## Li₂AgIn [F4̄3m, cubic]
PET-OMAD-S (machine-learned potential) results
E_form: -0.3 eV per atom

## Ti₂MnOs [Fm3̄m, cubic], at p = 3 GPa
revPBE results
calculated band gap: 0.0 eV

## alpha-Fe, +2.25% uniaxial strain parallel to [110]
SCAN results
calculated band gap: 0.0 eV
experiment: unstrained Fe (Im-3m): band gap = 0 eV (a metal, no gap)

## HfSnO₄ [Cmmm, orthorhombic], +2% uniaxial strain parallel to [100]
PBE results
lowest optical phonon frequency at Γ (imaginary shown as negative): 114.6 cm-1
ε_∞ (isotropic average): 4.553

## LiHg₆Cd [P4/mmm, tetragonal], using the LiAu₆Cd cell parameters
PBE results
near-Fermi-level density of states (DOS, window half-width ≈ 0.2 eV): 0.249 states/eV per atom

## MgSiO₃ [Cm, monoclinic], biaxially strained by +1.5% in the (100) plane
rigid-ion Morse (force field) results
mean atomic volume: 10 Å^3/atom
experiment: unstrained MgSiO3 (Pbca): volume = 10.39 Å³/atom (diffraction)

## ScAlO₃ [R3c, rhombohedral]
AM05 results
E_form: -3.2 eV per atom

## RuCo2NiSi8 [P4/mmm]
SevenNet-l3i5 (machine-learned potential) results
modulus of rigidity (Hill average): 25.51 GPa
Young's modulus (Voigt–Reuss–Hill average): 72.91 GPa
single-crystal elastic constant C11: 196.2 GPa
single-crystal elastic constant C12: 151.0 GPa
single-crystal elastic constant C13: 167.9 GPa
single-crystal elastic constant C33: 181.0 GPa

## HfZrSnSiO8 [Pmmm], +6.75% shear strain between [010] and [100]
PBEsol results
average nearest-neighbor distance: 1.959 angstrom
minimum distance from Zr to its nearest neighbors: 2.038 angstrom
longest Zr bond length in the first coordination shell: 2.181 angstrom

## Ta₂NbCN₂ [Imm2, orthorhombic], biaxially strained by +2% in the (001) plane
PBE results
longest C bond length in the first coordination shell: 2.228 angstrom
lattice strain perpendicular to the (001) planes: -1.435 %

## Sr₂LaRuO₆ [R3̄, rhombohedral]
PBEsol results
remark: not the ground state; without LO-TO splitting
highest phonon wavenumber at q = 0 (without LO–TO splitting): 714 cm-1

## ZrNBr, two-dimensional (2D) nanosheet
HSE06@PBE results
ionization energy: 7.1 eV

## HfTi₃Si₄ [Pmmm, orthorhombic], biaxially strained by +1.5% in the (010) plane
PBEsol results
remark: doubtful: the k-mesh, or the interpolation on it, may be too coarse
near-Fermi-level density of states (DOS, window half-width ≈ 0.2 eV): 0.558 states/eV per atom

## InAl5N6 [Cm]
PET-OMAD-S (machine-learned potential) results
E_form: -1.2 eV per atom

## Hf3Co4Ni2Si6 [Fmmm]
PET-OMat-S (machine-learned potential) results
E_form: -0.7 eV per atom

## Al₃B₅N₄P₄ [Cm, monoclinic]
optB88-vdW results
remark: doubtful: the average over energy may be far from the value at the Fermi level itself, and can even change the other way
near-Fermi-level density of states (DOS, window half-width ≈ 0.4 eV): 0.136 states/eV per atom